SevenNet-l3i5 (machine-learned potential) gives B2 TiRu ((110)-plane biaxial strain: +0.8%) (remark: without LO-TO splitting) a highest phonon wavenumber at q = 0 (without LO–TO splitting) of 158 cm-1.
In the lab, Si0.5Ge0.5 (diamond-type random alloy, Fd-3m) shows a highest zone-centre phonon of 490 cm⁻¹ (film, 300 K, Raman scattering). Tersoff (force field) gives SiGe [P-6m2] (+2% uniaxial strain along [11-20]) (remark: without LO-TO splitting) a highest phonon wavenumber at q = 0 (without LO–TO splitting) of 499 cm-1.
DFT-PBE gives GeSiO4 [Cmmm, orthorhombic] (uniaxially strained by +0.5% along [100]) (remark: without LO-TO splitting) a highest phonon wavenumber at q = 0 (without LO–TO splitting) of 842 cm-1.
DFT (LDA) gives GaAlN2 [P3m1, trigonal] ((0001)-plane biaxial strain: -2.4%) (remark: without LO-TO splitting) a highest phonon wavenumber at q = 0 (without LO–TO splitting) of 745 cm-1.
PET-OMAD-S (machine-learned potential) gives HfSiC2 [R3m] (remark: without LO-TO splitting) a highest phonon wavenumber at q = 0 (without LO–TO splitting) of 771 cm-1.
PBE+D3(BJ) gives AgO4I [I-42m, tetragonal] (remark: without LO-TO splitting) a highest phonon wavenumber at q = 0 (without LO–TO splitting) of 764 cm-1.
PBEsol+D3 predicts that Cd2SSe [P-4m2, tetragonal] (+2% strain along the [100] axis, no transverse cell relaxation) (remark: without LO-TO splitting) has a highest phonon wavenumber at q = 0 (without LO–TO splitting) of 260 cm-1.
DFT-PBE gives Ge3Si [P-6m2, hexagonal] (uniaxially strained by -1% along [0001]) (remark: without LO-TO splitting) a highest phonon wavenumber at q = 0 (without LO–TO splitting) of 447 cm-1.
PET-OMat-S (machine-learned potential) predicts that MgSn3O4 [Amm2, orthorhombic] (remark: without LO-TO splitting) has a highest phonon wavenumber at q = 0 (without LO–TO splitting) of 500 cm-1.
MACE-MPA-0+D3(BJ) (machine-learned potential) predicts that CaMgPI [R3m, rhombohedral] (remark: without LO-TO splitting) has a highest phonon wavenumber at q = 0 (without LO–TO splitting) of 290 cm-1.
PET-OMAD-S (machine-learned potential) gives HfPdSiP [P4/nmm, tetragonal] (remark: without LO-TO splitting) a highest phonon wavenumber at q = 0 (without LO–TO splitting) of 298 cm-1.
Measurements on NiSi (Pnma) find a highest zone-centre phonon of 398 cm⁻¹ (film, Raman scattering at room temperature). PET-MAD-S 1.6 (machine-learned potential) predicts that NiSi (nickel monosilicide) [Pmmn, orthorhombic] ((100)-plane biaxial strain: -2.4%) (remark: without LO-TO splitting) has a highest phonon wavenumber at q = 0 (without LO–TO splitting) of 464 cm-1.